DFT results

BaTiN2 (P4/nmm) by PET-OMAD-S (machine-learned potential) → average volume per atom 15.6 Å³ per atom
strontium lithium hafnium selenide (Sr2Li2HfSe5) (C2/m), biaxially strained by -1.5% in the (001) plane, cell otherwise fixed by PET-OMAD-S (machine-learned potential) → strain-induced change in total energy 3.870 meV atom⁻¹, avg. in-plane stress (+ = tension) -1.822 GPa
lanthanum lutetium oxide (La3LuO6) (P3m1), external pressure of 10 GPa by HSE06 hybrid DFT → (V − V0)/V0 -6.808 %
TaGe2 (I4/mcm) by r2SCAN meta-GGA → average volume per atom 18.0 Å³ per atom; vs measured: TaGe2 (P6222): volume = 15.79 Å³/atom (diffraction)
W5Mo intermetallic (Cmmm) by r2SCAN meta-GGA → a-axis length 3.170 angstrom, b lattice parameter 13.43 angstrom, c lattice constant 4.471 angstrom, volumetric mass density 17.71 g/cm³, average nearest-neighbour interatomic distance 2.741 angstrom, mean W–neighbor distance (8 nearest neighbors) 2.742 angstrom
niobium iridium germanide (NbIrGe) (P-6m2) by r2SCAN meta-GGA → ΔHf -0.59 eV atom⁻¹
Ca2NiPd (Fm-3m) by PBEsol+DMFT → largest paramagnetic-state d-shell local moment at long times 0.102 μB, largest instantaneous d-electron local moment 0.848 μB, quasiparticle mass enhancement factor m*/mb 1.212
TiMo2RuN4 (P-3m1) by DFT (PBEsol) → average volume per atom 9.7 Å³ per atom
Li2YO6I (R-3), external pressure of 8 GPa by DFT (PBEsol) → εs 12.8
zirconium gallium nitride (Zr2GaN) (R-3m) by r2SCAN meta-GGA → density of states within about 0.2 eV of the Fermi energy 0.377 states/eV per atom, mean magnitude of the group velocity on the Fermi surface 4.812 10⁵ m/s
Rh2Cu3 intermetallic (R-3m), biaxially strained by +1.5% in the (0001) plane, cell otherwise fixed by HSE03 → calculated E_gap 0.00 eV
hcp Lu, biaxially strained by +3% in the (11-20) plane, cell otherwise fixed by HSE06 hybrid DFT → density of states within about 0.2 eV of the Fermi energy 1.651 states/eV per atom, mean magnitude of the group velocity on the Fermi surface 3.049 10⁵ m/s, strain-induced change in total energy 15.01 meV atom⁻¹, avg. in-plane stress (+ = tension) 2.491 GPa
Sc4HfTiIn6 intermetallic (I4/mmm) by optB86b-vdW (remark: doubtful: it includes the strain energy of another functional's geometry) → ΔHf -0.36 eV atom⁻¹
Lu2SbTe (R3m) by DFT (PBEsol) (remark: without LO-TO splitting) → top zone-centre optical mode 164 cm⁻¹
Cu3PS4 (Pmn21), +1.6% biaxial strain in the (001) plane by DFT (PBEsol) (remark: doubtful) → ε∞ (isotropic average) 10.34, long-wavelength index of refraction (isotropic average) 3.215
Nb3Mo3Pt2 (R32) by SevenNet-l3i5 (machine-learned potential) → second-order elastic constant C44 86.57 GPa, Hill-averaged Poisson ratio 0.366, longitudinal sound speed in the polycrystalline material 5.198 km s⁻¹, polycrystalline transverse sound velocity 2.388 km s⁻¹, Debye temperature ΘD from the average sound velocity 313.0 K
SiGe3O8 (P-4) by MACE-MPA-0 (machine-learned potential) → lowest optical phonon frequency at Γ (imaginary shown as negative) 39.55 cm⁻¹
cadmium telluride (CdTe), uniaxial strain ε = +1.5% along [110] by r2SCAN meta-GGA (remark: without LO-TO splitting) → top zone-centre optical mode 136 cm⁻¹; vs measured: unstrained CdTe (F-43m): highest zone-centre phonon = 141 cm⁻¹ (Raman scattering)
Zn4OS3 (Pmn21) by r2SCAN meta-GGA → lowest optical phonon frequency at Γ (imaginary shown as negative) 74.56 cm⁻¹, ε∞ (isotropic average) 5.272, long-wavelength index of refraction (isotropic average) 2.296
scandium indium nitride (Sc2InN3) (P-3m1), external pressure of 2 GPa by mBEEF → average volume per atom 11.8 Å³ per atom
Ba2Pd2SiGe5 (Amm2) by PET-OMat-S (machine-learned potential) → average volume per atom 22.0 Å³ per atom
Ba2STe (P4/mmm) by SG4 (remark: without LO-TO splitting) → top zone-centre optical mode 135 cm⁻¹
In2Ga2Se3Te (R3m) by r2SCAN+D3(BJ) (remark: without LO-TO splitting) → top zone-centre optical mode 291 cm⁻¹
Ta4AlGa intermetallic (I422) by PET-MAD-S 1.6 (machine-learned potential) (remark: without LO-TO splitting) → top zone-centre optical mode 413 cm⁻¹
In2Ge2ScGaS6 (C2) by DFT (PBEsol) (remark: doubtful: the gap is so narrow that the bands may be inverted) → electron effective mass m* 0.54 m_e
cesium rubidium cadmium phosphide (CsRbCd2P2) (P4mm), +1.6% biaxial strain parallel to (001) by PBEsol0+SOC → calculated minimum direct band gap 1.731 eV, strain-induced change in total energy 3.063 meV atom⁻¹, avg. in-plane stress (+ = tension) 1.068 GPa
uzonite (As4S5), external pressure of 2 GPa by PET-MAD-S 1.6+D3(BJ) (machine-learned potential) → lowest optical phonon frequency at Γ (imaginary shown as negative) 31.09 cm⁻¹
GaAl2B2N5 (Cm), +1.8% [001]/[010] shear strain by r2SCAN meta-GGA (remark: without LO-TO splitting) → top zone-centre optical mode 1009 cm⁻¹
indium gallium phosphide (InGa3P4) (P3m1), -3.6% biaxial strain parallel to (10-10) by r2SCAN+D3(BJ) (remark: without LO-TO splitting) → top zone-centre optical mode 419 cm⁻¹
silver copper iodide (AgCu2I4) (P-42m), biaxially strained by +2.4% in the (001) plane, cell otherwise fixed by PET-MAD-S 1.6 (machine-learned potential) → lowest optical phonon frequency at Γ (imaginary shown as negative) 42.70 cm⁻¹
Fe2CoSn intermetallic (F-43m) by DFT (PBEsol) (remark: without LO-TO splitting) → top zone-centre optical mode 251 cm⁻¹
Sr2GeSe4 (P21/m), same cell size and shape as Sr2GeS4 by r2SCAN meta-GGA → lowest optical phonon frequency at Γ (imaginary shown as negative) -30.42 cm⁻¹, ε∞ (isotropic average) 5.999, long-wavelength index of refraction (isotropic average) 2.449